DFT results

With r²SCAN, we obtain for Ga₈CuSc₂ in P4/mmm a total magnetic moment per atom of 0.00 Bohr magnetons per atom.

Calculations on RhTl3 in P42/mnm with r²SCAN yield a ρ_calc of 12.09 g/cm^3, an energy above the lowest-energy combination of other phases of 16 meV/atom, a crystal binding energy relative to isolated atoms of 2.92 eV/atom and a total density of states (TDOS) at EF of 0.603 per eV per atom.

With HSE, we obtain for silicon ditelluride in Pna2₁ a computed direct band gap of 1.95 eV.

With r2SCAN+U, we obtain for Mn₇Sr₈O₂₂ in Cmce a ΔHf of -2.57 eV/atom.

Calculations on BiRh₆La₁₂ in Im3̄ with r²SCAN yield a bandwidth of hyperbolic dispersion of 0.00 eV, a CIE 1976 a,b chroma of 5, a L* of 75, an a* (redness/greenness) of 5, a CIELAB yellow-blue coordinate b* of 2 and a smallest eigenvalue of the plasma frequency tensor of 1.79 eV.

With r²SCAN, we obtain for NaLi3Cu2Sn2 in P-4m2 a total magnetic moment per atom of 0.00 Bohr magnetons per atom.

With HSE, we obtain for ScZnCsS₃ in Cmcm a computed band gap of 3.19 eV.

Calculations on Ga₃Ti in I4/mmm with r²SCAN yield a shear elastic modulus of 78 GPa and a Young's modulus E of 191 GPa.

With GGA-PBEsol, we obtain for Zr₂CN in Fd3̄m (wavelength: 633, thickness: 10) a smallest eigenvalue of the plasma frequency tensor of 6.14 eV, a plasma frequency anisotropy ωp,mid/ωp,max along the principal axes of 1, a reflectance (633 nm) of 26 %, a localized surface plasmon resonance quality factor −ε1/ε2 at 633 nm of 0.01, a L* of 53 and an a* (redness/greenness) of 11.

Calculations on TcRaO₃ in R3̄m with HSE yield a computed direct band gap of 2.91 eV.

With r2SCAN, harmonic, we obtain for ordered Hf₀.₂₅Ti₀.₇₅N in Pm3̄m a minimum optical phonon frequency at q = 0 (r2SCAN, imaginary given as negative) of 193 cm^-1, a highest Γ-point phonon frequency without LO-TO splitting (r2SCAN) of 625 cm^-1, a softest cell-doubling zone-boundary phonon in r2SCAN (imaginary frequencies given as negative) of 103 cm^-1, a frequency of the leading phonon instability in r²SCAN (negative, 0 if no mode is unstable) of 0 cm^-1, a r²SCAN maximum phonon frequency ω_max of 729 cm^-1 and a r²SCAN mean phonon frequency of 364 cm^-1.

In experiments on VAgRb2Se4 (Fddd), the volume is 30.71 Å³/atom (diffraction). With r2SCAN+rVV10, we obtain for VAgRb₂Se₄ in Fddd an atomic volume of 30.1 Å^3/atom.

Calculations on (NO)F·4HF in Cc with r2SCAN+rVV10 yield an atomic volume of 10.7 Å^3/atom.

With r²SCAN, we obtain for YSbSe₃ in Pnma a shear elastic modulus of 18 GPa and a Young's modulus E of 47 GPa.

Calculations on ordered LiW₂O₄I₁.₅Br₃.₅ in P1̄ (temperature: 300) with Boltzmann equation in r2SCAN+rVV10 yield a BTE-calculated mean phonon thermal conductivity κph at 300 K using the r²SCAN functional of 2.21 W/m-K, a r2SCAN BTE mode-averaged phonon linewidth normalized by frequency at 300 K of 7.30 % and a wave-like tunneling fraction of the lattice thermal conductivity at 300 K from the Boltzmann transport equation with r2SCAN of 17.00 %.

With HSE06+D3, we obtain for BiSbSe₃ in Pnma a total magnetic moment per atom of 0.00 Bohr magnetons per atom.

Calculations on Bi₃LaGe₃Se₉S₃ in R3c with r²SCAN yield an atomic volume of 26.2 Å^3/atom.

Calculations on PbSb₃OSe₃SF in C2/m with HSE06+D3 yield a computed direct band gap of 1.41 eV and a ρ_calc of 6.46 g/cm^3.

Calculations on Zr2Ir in I4/mcm with r²SCAN yield a ΔHf of -0.73 eV/atom.

With r2SCAN+rVV10, we obtain for the (310) face of trifluorosulfonium tetrafluoroborate in I222 a surface energy per unit area of 0.06 J/m2.

Calculations on Ga₃Zn in Pm3̄m with GGA-PBEsol yield an atomic volume of 16.8 Å^3/atom.

Calculations on the (123̄4) face of Zn₆Cu₅Pd in P3̄m1 with r²SCAN yield an electron work function of 4.47 eV.

With r²SCAN, we obtain for YCa₂C₆ in C2/m a smallest eigenvalue of the plasma frequency tensor of 3.18 eV, a plasma frequency anisotropy ωp,mid/ωp,max along the principal axes of 0.88, a flat-surface absorptance averaged over the solar spectrum of 56 %, a visible light transmittance of a film 10 nm thick of 94 %, a localized surface plasmon resonance quality factor −ε1/ε2 at 633 nm of 0.20 and a reflectance (633 nm) of 22 %.

Calculations on NdLuSc2O6 in Pmc21 with r²SCAN yield a high-frequency dielectric constant ε∞ (r2SCAN) of 4.47.

With GGA-PBEsol, we obtain for Fr₂SiO₃ in C2/m a shear elastic modulus of 8 GPa and a Young's modulus E of 23 GPa.

With r²SCAN, we obtain for Co₃Mn₃Ge₂P in P6̄2m a ΔHf of -0.37 eV/atom.

Calculations on CuAg2Au3 in P4/mmm with r²SCAN yield an atomic volume of 16.4 Å^3/atom.

With r²SCAN, we obtain for Al₃BeMgB₇ in P6̄m2 a ΔHf of -0.01 eV/atom.

With r2SCAN+rVV10, we obtain for BaTl₄S₇ in Pmn2₁ a shear elastic modulus of 8 GPa and a Young's modulus E of 21 GPa.

With r²SCAN, we obtain for Sn₂InSe₄ in R3̄m an RMS Fermi velocity vF,rms of 5.23 10⁵ m/s, a plasma frequency along the a axis of 3.30 eV, a Drude plasma frequency for E ∥ b of 3.30 eV and a plasma frequency ωp along c of 2.70 eV.

With the Bethe-Salpeter equation for an X-ray absorption spectrum (on r2SCAN's bands), we obtain for Si2(CN2)N2 in Cc a C K-edge XANES first-peak cross section (BSE) of 13.6 Mb.

With HSE, we obtain for Cu₂TlCsGe₂Se₆ in P4cc a ΔHf of -0.51 eV/atom.